With r²SCAN, we obtain for Ca2Pd2Ag (space group Immm) an average volume per atom of 21.8 Å3/atom.
With rMS-RPBEl, we obtain for ordered Mg₀.₅Cd₀.₅S₀.₇₅Se₀.₂₅ (space group P4/mmm) an average volume per atom of 20.3 Å3/atom.
With rev-vdW-DF2, we obtain for ordered Sn₀.₅Ge₁.₅O₃ (space group R3) an average volume per atom of 14.7 Å3/atom.
Calculations on La2Ru2Ir2AsP3 (space group C2) with rVV10+SOC yield an average volume per atom of 19.0 Å3/atom.
With MACE-MPA-0 (machine-learned potential), we obtain for Ca₃Ni₇SiGe (space group R3m) an average volume per atom of 15.3 Å3/atom.
Calculations on Pt₃Zn₂ (space group R3̄m) with MACE-MPA-0 (machine-learned potential) yield an average volume per atom of 15.0 Å3/atom.
With r²SCAN+D3(BJ), we obtain for stibnite Sb2S3 (space group Pnma) an average volume per atom of 24.5 Å3/atom. When Sb2S3 (Pnma) is measured, the volume is 24.33 Å³/atom (225 K, diffraction).
With PBEsol, we obtain for Gd₃Pd₃Cd₂Sn (space group Amm2) an average volume per atom of 21.4 Å3/atom.